{"formula": "TiGeO4", "sg": "I-4", "case": "+1.5% (001) biaxial strain, out-of-plane dimension fixed", "xc": "revTPSS", "calculated smallest direct gap [eV]": 4.704}
{"formula": "Ir4WMo3Zr4Hf4", "sg": "P-43m", "case": "-1.5% equibiaxial strain in (001)", "xc": "r²SCAN", "calculated density [g cm⁻³]": 13.87, "mean nearest-neighbour distance [angstrom]": 2.823, "shortest Mo nearest-neighbour distance [angstrom]": 2.823, "maximum first-shell Mo–neighbour separation r_max [angstrom]": 2.825, "perpendicular strain ε⊥ along the (001) normal [%]": 1.131}
{"formula": "Pt7Ni4", "sg": "P-1", "xc": "GGA-PBEsol", "density of electronic states g(E) within roughly 0.4 eV on either side of the Fermi level [states/eV per atom]": 1.488, "spin polarisation of the electronic states near the Fermi level [%]": -32.41, "maximum atom-resolved spin moment [Bohr magnetons]": 0.724}
{"formula": "SnLa3N2", "sg": "I4/mmm", "xc": "MACE-MPA-0 (machine-learned potential)", "remark": "without LO-TO splitting", "maximum zone-center phonon frequency (no LO-TO splitting) [cm^-1]": 405}
{"formula": "GaIn2BNP3", "sg": "P1", "case": "+2% equibiaxial strain in (010)", "xc": "r²SCAN", "calculated smallest direct gap [eV]": 0.397}
{"formula": "Ga6N3P2As", "sg": "Pmm2", "xc": "GGA-PBEsol", "average volume per atom [Å³/atom]": 15.6}
{"formula": "HfTi2NiSi4", "sg": "Pm", "xc": "GGA-PBEsol", "calculated bandgap [eV]": 0.00}
{"formula": "Al6PtCu3Ru2", "sg": "P4/mmm", "xc": "DFT-LDA", "density of electronic states g(E) within roughly 0.4 eV on either side of the Fermi level [states/eV per atom]": 0.286}
{"formula": "C12H11Cl3CoN6", "sg": "P-1", "case": "external pressure of 1 GPa", "xc": "RS-DDH", "magnetization M [μB/atom]": 0.09}
{"formula": "MgSc2Rh", "sg": "P4/mmm", "xc": "GGA-PBEsol", "average volume per atom [Å³/atom]": 19.5}
{"formula": "Mg2Cd3STe4", "sg": "Cm", "xc": "GGA-PBEsol", "average electron effective mass [m₀]": 0.12}
{"formula": "Ga3Al3Sb4As2", "sg": "P3m1", "xc": "HSE", "calculated bandgap [eV]": 0.43}
{"formula": "Ga3Tl3Se4Te2", "case": "sheet", "xc": "rSCAN", "remark": "doubtful: it includes the strain energy of another functional's geometry", "heat of formation [eV atom⁻¹]": -0.39}
{"formula": "V2ZrSiC4", "sg": "P3m1", "xc": "GGA-PBEsol", "average volume per atom [Å³/atom]": 11.9}
{"formula": "Hg2MgS3", "sg": "Cm", "case": "ordered Imm2 structure", "xc": "DFT-LDA", "remark": "doubtful: it includes the strain energy of another functional's geometry", "total-energy difference E − E(ordered Cc) [meV per atom]": -0.278}
{"formula": "HfVPd10", "sg": "C2/m", "xc": "BEEF-vdW", "calculated bandgap [eV]": 0.00}
{"formula": "MnIr5Ti2", "sg": "Amm2", "xc": "vdW-DF-cx", "density of electronic states g(E) within roughly 0.2 eV on either side of the Fermi level [states/eV per atom]": 0.835, "spin polarisation of the electronic states near the Fermi level [%]": -6.04, "maximum atom-resolved spin moment [Bohr magnetons]": 2.903}
{"formula": "Pb3Cd2Se5", "sg": "R-3m", "case": "+2% uniaxial strain along [11-20]", "xc": "SevenNet-0 (machine-learned potential)", "strain-induced change in total energy [meV per atom]": 1.315, "applied uniaxial stress (σ > 0 for tension) [GPa]": 0.767}
{"formula": "C8H21NO4Te", "sg": "P-1", "xc": "HSE06+D3(BJ)", "calculated bandgap [eV]": 4.71}
{"formula": "Mn7Ga", "sg": "I4/mmm", "xc": "PBEsol+DMFT", "max. long-lived d moment (PM state) [Bohr magnetons]": 2.385, "highest instantaneous on-site magnetic moment of the d electrons [Bohr magnetons]": 2.855}
{"formula": "Nb3TaGa4O16", "sg": "C2", "case": "-2.4% [001] uniaxial strain", "xc": "GW (G0W0 from r2SCAN)", "calculated bandgap [eV]": 4.95}
{"formula": "barium monogermanide", "sg": "P-1", "xc": "r²SCAN", "average volume per atom [Å³/atom]": 31.2, "experimental value": "BaGe (Cmcm): volume 32.45 Å³/atom (diffraction)"}
{"formula": "Ag4HgGe2O7", "sg": "Cc", "xc": "r²SCAN", "average volume per atom [Å³/atom]": 14.6}
{"formula": "Hf3MgN4", "sg": "Pm-3m", "xc": "PET-OMat-S (machine-learned potential)", "average volume per atom [Å³/atom]": 11.4}
{"formula": "CH3Cl", "sg": "Cmc21", "case": "external pressure of 1.5 GPa", "xc": "r2SCAN+rVV10", "average volume per atom [Å³/atom]": 10.0}
{"formula": "GaHf6N", "sg": "R-3", "xc": "rSCAN", "remark": "doubtful: it includes the strain energy of another functional's geometry", "heat of formation [eV atom⁻¹]": -0.61}
{"formula": "AlScSb2", "sg": "P63mc", "xc": "rev-vdW-DF2", "average volume per atom [Å³/atom]": 27.9}
{"formula": "NiRh6V5", "sg": "Immm", "xc": "r²SCAN", "maximum first-shell Ni–neighbour separation r_max [angstrom]": 2.744}
{"formula": "ordered AlP0.625As0.375", "sg": "Pm", "xc": "GGA-PBEsol", "empirically estimated Vickers hardness [GPa]": 6.549, "polycrystalline longitudinal elastic wave velocity vl [km/s]": 6.923, "transverse elastic wave velocity in the polycrystal [km/s]": 3.867, "Debye temperature from elastic wave velocities [K]": 462.3}
{"formula": "Rh5Hf", "sg": "Cmmm", "case": "+3% (100) biaxial strain, out-of-plane dimension fixed", "xc": "vdW-DF-cx", "calculated bandgap [eV]": 0.00}
{"formula": "MoCl3", "sg": "Pm-3m", "case": "at 1.5 GPa", "xc": "PET-OMAD-S (machine-learned potential)", "average volume per atom [Å³/atom]": 25.7, "experimental value": "MoCl3 (C2/c) at ambient pressure: volume 22.32 Å³/atom (diffraction)"}
{"formula": "AuZn5", "sg": "Cmmm", "xc": "OFR2", "density of electronic states g(E) within roughly 0.2 eV on either side of the Fermi level [states/eV per atom]": 0.266}